First-principles data

| crystal | symmetry | case | method | atomic volume [Å3/atom] | expt. |
|---|---|---|---|---|---|
| alpha-Y2Si2O7 | P-1 | -0.5% uniaxial strain along [001] | PET-OMAD-S (machine-learned potential) | 11.8 | unstrained Y2Si2O7 (P-1): volume 11.89 Å³/atom (diffraction) |
| Ni-Pd compound Ni7Pd2 | P-62m, #189 | - | EAM (force field) | 12.2 | - |
| Mg3NbAu4 | P4/mmm | +2% biaxial strain in the (001) plane | MS-PBEl | 17.5 | - |
| Cu3TaS3Te | R3m, #160 | +1% strain applied along the [1-100] axis | MACE-MPA-0 (machine-learned potential) | 23.0 | - |
| Tl2O | R-3m | -0.75% uniaxial strain along [11-20] | PET-MAD-S 1.6+D3(BJ) (machine-learned potential) | 22.9 | unstrained Tl2O (R-3m): volume 22.51 Å³/atom (diffraction) |
| Ti-Pd compound TiPd2 | I4/mmm, #139 | at a pressure of 15 GPa | DFT (PBEsol) | 14.0 | - |
| C18H10Cl2O2S2 | P-1 | at 4 GPa | r2SCAN+D3(BJ) | 9.3 | C18H10Cl2O2S2 (P-1) at ambient pressure: volume 11.20 Å³/atom (130 K, diffraction) |
| Lu2Co3NiSi4 | Ibam | Ibam order with 50% unlike pairs | r2SCAN meta-GGA | 14.0 | - |
| strontium zinc phosphide (Sr3Zn2P4) | C2/m, #12 | - | r2SCAN meta-GGA | 22.9 | - |
| barium silver gold oxide (Ba4AgAuO6) | Cmcm, #63 | at a pressure of 20 GPa | PET-OMAD-S (machine-learned potential) | 14.9 | - |
| magnesium hafnium titanium nitride (Mg2HfTiN4) | P1, #1 | - | DFT (PBEsol) | 10.4 | - |
| cobalt indium antimonide (CoIn3Sb3) | Fmm2, #42 | - | PET-OMat-S (machine-learned potential) | 24.3 | - |